First-principles data

crystal  symmetry  theory  remark  highest Γ-point phonon frequency [1/cm]  measured
Nb$_2$WVO$_8$  #35  PBEsol  not the ground state; without LO-TO splitting  736  -
ScSbSe2Te  R3m  PBE+D3(BJ)  without LO-TO splitting  254  -
CoAsP  #4  PET-OMat-S (machine-learned potential)  without LO-TO splitting  408  -
Mg2NiZnSn2  R3m  PET-OMat-S (machine-learned potential)  without LO-TO splitting  241  -
W$_3$GeSi$_5$  #42  PET-OMat-S (machine-learned potential)  without LO-TO splitting  415  -
TiMoN$_2$  #187  SevenNet-l3i5 (machine-learned potential)  without LO-TO splitting  610  -
C  #166  LDA  without LO-TO splitting  1624  C (diamond, Fd-3m): highest zone-centre phonon = 1332 cm⁻¹ (single crystal, Raman)
Al5P3As2  R3m  PBEsol  without LO-TO splitting  452  -
CrPd3Co2O6  C2/m  SevenNet-0 (machine-learned potential)  without LO-TO splitting  586  -
WSnS2Te2  Imm2  PET-MAD-S 1.6 (machine-learned potential)  without LO-TO splitting  401  -
ZrTi$_5$N$_6$  #12  PET-OMat-S (machine-learned potential)  without LO-TO splitting  604  -
NbW$_2$Si$_6$  #69  PET-OMAD-S (machine-learned potential)  without LO-TO splitting  397  -
MgSiO$_3$  #12  PBE  without LO-TO splitting  968  MgSiO3 (R-3): highest zone-centre phonon = 802 cm⁻¹ (powder, 293 K, Raman spectroscopy)
TiTaRu2  P4/mmm  PET-MAD-S 1.6 (machine-learned potential)  without LO-TO splitting  235  -
TiTa$_2$W$_3$  #10  PET-OMAD-S (machine-learned potential)  without LO-TO splitting  234  -
ordered Hf$_{0.8}$Zr$_{0.2}$Se$_2$  #12  PET-OMAD-S+D3(BJ) (machine-learned potential)  without LO-TO splitting  247  -